Calculated properties

In experiments on InCuSe2 (I-42d), the band gap is 1.02 eV (chalcopyrite, approximate).
Task: estimate the HSE06 result for chalcopyrite InCuSe2 (I-42d).
Answer: calculated electronic band gap 0.62 eV

Task: estimate the LAK result for InBP2 (P-4m2) (+3% biaxial strain parallel to (001), zero out-of-plane strain).
Answer: strain energy per atom 19.48 meV per atom and average in-plane normal stress (+ tensile, − compressive) 5.576 GPa

Task: estimate the LDA result for GaTlTe2 (I4/mcm).
Answer: formation energy -0.32 eV/atom

Q: What does PBEsol give for BaK3Se2I (P4/mmm) (constrained to the K3BaSe2Br lattice) (remark: doubtful)?
A: The orientationally averaged refractive index in the long-wavelength limit is 2.015.

Task: estimate the PBEsol result for Sc3InN4 (C2/m) (-1.5% biaxial strain in the (001) plane).
Answer: longest center-to-vertex distance in the Sc coordination polyhedron 2.283 Å and out-of-plane strain ε⊥ for the (001) orientation 0.829 %

Measurements on unstrained ZnO (P63mc) find a band gap of 3.35 eV (300 K).
Q: What does HSE06@PBE give for ZnO (-1% axial strain in the [11-20] direction)?
A: The calculated lowest direct bandgap is 2.429 eV.

As measured, RbCl (Fm-3m) has a band gap of 8.5 eV.
Q: What does PBE+SOC give for rock-salt RbCl (Fm-3m)?
A: The calculated lowest direct bandgap is 4.912 eV.

Task: estimate the PBEsol result for Li4TeSeO8 (Amm2) (+3% (001) biaxial strain).
Answer: electron effective mass m* 0.71 m0

Q: What does PET-MAD-S 1.6 (machine-learned potential) give for ordered In0.5Al0.5N (P-4m2)?
A: The V/N is 12.8 Å^3/atom.

Measurements on AlN (P63mc) find a volume of 10.43 Å³/atom (diffraction).
Q: What does PBE give for wurtzite AlN (P63mc)?
A: The V/N is 10.7 Å^3/atom.

Task: estimate the r2SCAN+rVV10 result for AlW6SiC4 (P-6m2) (remark: doubtful: it includes the strain energy of another functional's geometry).
Answer: formation energy 0.17 eV/atom

Q: What does PET-OMat-S (machine-learned potential) give for cubic spinel Rh2CuO4 (+1.5% axial strain in the [110] direction)?
A: The strain energy per atom is 1.004 meV per atom and the uniaxial tensile stress (negative in compression) is 1.989 GPa.

Q: What does LDA give for InB2N2P (P3m1)?
A: The electron effective mass m* is 0.27 m0.

Q: What does PBE give for LaPb2TaO6 (R-3) (R-3 order with 73% unlike pairs)?
A: The calculated electronic band gap is 2.84 eV.

Task: estimate the WC result for LaRu2P2 (I4/mmm) (-1.2% biaxial strain in the (110) plane).
Answer: V/N 16.9 Å^3/atom

Experiment gives LaOF (P4/nmm) a volume of 16.32 Å³/atom (diffraction).
Q: What does PBEsol give for tetragonal LaOF?
A: The V/N is 15.7 Å^3/atom.

Task: estimate the MACE-MPA-0 (machine-learned potential) result for Ni7CoSi4 (P-3m1).
Answer: V/N 10.9 Å^3/atom

Q: What does PBEsol give for Ti2Ta2Ru5Ni (P4mm) (on the lattice of Ti2Ta2Co5Ni)?
A: The calculated electronic band gap is 0.00 eV.

Q: What does PET-OMAD-S (machine-learned potential) give for ordered Ge0.75Sn0.25Te (P4/mmm)?
A: The V/N is 27.0 Å^3/atom.

Q: What does PBEsol give for Cu2CaSnSe4 (I-42m)?
A: The ρ_calc is 4.944 g/cc, the mean nearest-neighbour distance is 2.492 Å, the unit-cell parameter a is 6.082 Å, the cell length c is 10.93 Å and the average Ca-site bond length (4 nearest neighbors) is 2.823 Å.

In the lab, unstrained CdNi4Ce (F-43m) shows a volume of 14.72 Å³/atom (diffraction).
Task: estimate the PET-OMat-S (machine-learned potential) result for CdNi4Ce (F-43m) (-1.5% axial strain in the [001] direction).
Answer: V/N 14.7 Å^3/atom

Q: What does PBEsol give for NbAlO4 (Imm2) (+3% (001) biaxial strain) (remark: doubtful)?
A: The electron effective mass m* is 1.37 m0.

As measured, HGaO2 (Pnma) has a volume of 8.22 Å³/atom (293 K, diffraction).
Task: estimate the r2SCAN result for HGaO2 (P213).
Answer: V/N 7.5 Å^3/atom

Task: estimate the WC result for NbHfC2 (P4/mmm).
Answer: DOS near EF (about ±0.2 eV) 0.304 states/eV per atom and average electron speed at the Fermi level 6.999 10⁵ m/s

In the lab, TiMgO3 (geikielite, R-3) shows a band gap of 3.7 eV.
Q: What does HSE06 give for TiMgO3 (P4mm)?
A: The calculated electronic band gap is 4.70 eV.

Q: What does PBE give for Hf2S (P63/mmc)?
A: The DOS near EF (about ±0.2 eV) is 0.440 states/eV per atom.

Q: What does PBEsol give for HfZr4O10 (R-3m) (at 20 GPa)?
A: The V/N is 10.1 Å^3/atom.

Task: estimate the PBE result for ordered Si1.5Ge0.5C (P3m1) (under 6 GPa).
Answer: DOS near EF (about ±0.4 eV) 0.176 states/eV per atom

Task: estimate the HSE06@PBE result for Al4SbPAs2 (Pm) (-2% (001) biaxial strain).
Answer: calculated lowest direct bandgap 1.112 eV

Q: What does PET-OMat-S (machine-learned potential) give for Co4Mn2GeSb (R-3m) (-3% biaxial strain parallel to (0001), zero out-of-plane strain)?
A: The strain energy per atom is 32.20 meV per atom and the average in-plane normal stress (+ tensile, − compressive) is -14.66 GPa.

Task: estimate the RPBE result for ZnCdSSe (R3m).
Answer: second-order elastic constant C33 88.29 GPa and second-order elastic constant C44 13.04 GPa

Task: estimate the HSE06@PBE result for SnMg2GeO6 (R3) (-2% (11-20) biaxial strain).
Answer: calculated lowest direct bandgap 4.119 eV